Calculated properties

According to rev-vdW-DF2, ordered GeS₀.₅Se₀.₅ (Pmc2₁, no. 26) has a volume of 22 Å³/atom. Experiment gives Cl6 Cs2 Na1 Y1 (Fm-3m) a volume of 30.97 Å³/atom (diffraction). At the DFT (LDA) level, Cl6 Cs2 Na1 Y1 (P4/mmm, no. 123) (ordering with P4/mmm symmetry, 33% of pairs unlike) shows a volume of 29 Å³/atom. At the DFT (PBEsol) level, SrNi2Ag3 (P6/mmm) (+0.5% biaxial strain in the (0001) plane) shows a volume of 18 Å³/atom. According to DFT (LDA), As1 Ga1 In1 P1 (Pm, no. 6) (-1.5% biaxial strain parallel to (100)) has a volume of 23 Å³/atom. At the rVV10 level, Bi1 Sb1 Se3 (R3m, no. 160) (+1% biaxial strain parallel to (0001)) shows a volume of 29 Å³/atom. According to DFT (r2SCAN), La2TaNbO8 (P2) (+1% uniaxial strain along [001]) has a volume of 14 Å³/atom. According to DFT (r2SCAN), Ag2 Cu3 In1 Sn2 (Pm, no. 6) has a volume of 18 Å³/atom. At the Stillinger-Weber (force field) level, Cd1 S2 Se2 Zn3 (P3m1, no. 156) (P = 2 GPa) shows a volume of 22 Å³/atom.